Computed values

Formula & Symmetry & System & Functional & Remark & Result & measured \\
\hline
Cu$_{2}$GdO$_{4}$ & C2/c & element: Li & r²SCAN & - & avg. E$_{bind}$ of interstitial Li 1.75 eV/atom; average lithium insertion voltage 1.75 V; ΔV/V$_{0}$ on Li insertion 29.3 %; decomposition energy after filling with lithium (negative if stable) 151 meV/atom & - \\
Hg$_{4}$LiMgTb & I-4m2 & - & PBEsol & - & E$_{f}$ -0.43 eV/atom & - \\
CoRh & P4/mmm & - & r²SCAN & - & calculated E$_{gap}$ 0.00 eV & - \\
F$_{6}$MnPdRb$_{2}$ & P4/mmm & - & r2SCAN+U & - & cell volume per atom 15.6 A^3/atom & - \\
O$_{6}$Rh$_{3}$Sr & P-31m & - & r²SCAN & the magnetic order is undecided & net magnetization 0.00 Bohr magnetons per atom & - \\
Co$_{9}$O$_{10}$ & C2 & - & r2SCAN+U & - & net magnetization 0.05 Bohr magnetons per atom & - \\
defect chalcopyrite cadmium selenogallate & - & - & PBE & - & crystal density 4.99 g/cm³; decomposition energy (negative if stable) -18 meV/atom; E$_{coh}$ 2.98 eV/atom & density 5.32 g/cm³ (defect chalcopyrite) \\
Rb2AgMoI6 & Fm-3m & - & HSE06 & - & crystal density 4.80 g/cm³; decomposition energy (negative if stable) 72 meV/atom & - \\
CuFe$_{3}$S$_{4}$Ti & P-43m & - & r²SCAN & - & calculated E$_{gap}$ 0.43 eV & - \\
BaCl$_{5}$Mn & Pmmm & - & r2SCAN linear response, Monte Carlo & - & Néel temperature from linear-response theory 83 K & - \\
A-type dieuropium trioxide & - & U: 5, valence: 3 & r2SCAN+U, with Eu³⁺ and U = 5 eV & - & highest filled 4f level in r2SCAN+U -3.7 eV; energy position of the first unoccupied 4f state from r²SCAN+U 2.1 eV & - \\
AgAlBr4 & P-42c & - & HSE06 & - & calculated smallest valence-to-conduction band separation at the same k-point 4.56 eV & - \\
CrO$_{4}$V$_{2}$ & I4$_{1}$md & - & r²SCAN & - & max. atomic moment 2.30 Bohr magnetons; saturation magnetisation μ_0M_s 0.00 T & - \\
Sr2TiSiN4 & I-4 & - & HSE06 & - & E$_{f}$ -1.24 eV/atom & - \\
Cl$_{6}$CsLiV$_{2}$ & P-6m2 & - & r2SCAN+rVV10 & - & max. atomic moment 2.35 Bohr magnetons; saturation magnetisation μ_0M_s 0.00 T; energy gain of the FM state over the most stable alternative spin configuration -165 meV per magnetic atom & - \\
AsLiSe$_{2}$ & Cc & - & HSE06 & - & calculated smallest valence-to-conduction band separation at the same k-point 1.06 eV & band gap 1.11 eV (powder) \\
AlC$_{2}$NaO$_{6}$ & C2/c & - & HSE06 & - & calculated E$_{gap}$ 7.02 eV & - \\
B$_{2}$MoOs$_{2}$Sc & P-62m & - & r²SCAN & - & cell volume per atom 12.1 A^3/atom & - \\
F$_{39}$K$_{35}$Pt & P4/m & without spin polarization & r2SCAN+rVV10 & - & E$_{f}$ -2.87 eV/atom & - \\
AuGaP$_{2}$S$_{6}$ & R3 & - & r²SCAN & - & crystal density 3.96 g/cm³; decomposition energy (negative if stable) 54 meV/atom; E$_{coh}$ 3.41 eV/atom & - \\
BaI$_{4}$STl$_{4}$ & I4/mmm & - & r²SCAN & - & net magnetization 0.00 Bohr magnetons per atom & - \\
Cu$_{3}$FeO$_{8}$Pd & Cm & - & r²SCAN & - & calculated smallest valence-to-conduction band separation at the same k-point 0.31 eV & - \\
CoFeSeS3 & Pm & double counting: fixed, kelvin: 600 & PBEsol+DMFT at 600 K with a fixed double counting, paramagnetic & - & energy gap from paramagnetic DMFT 0.0 eV; DMFT mass renormalization 2.7; Sommerfeld coefficient γ per formula unit from DMFT 24.1 mJ/(mol K²); largest long-time local moment (z component, paramagnetic DMFT) 0.8 Bohr magnetons; largest unscreened (instantaneous) local moment along one axis within DMFT 1.52 Bohr magnetons & - \\
CeRh4B4 & P42/nmc & - & r²SCAN & - & cell volume per atom 11.8 A^3/atom & - \\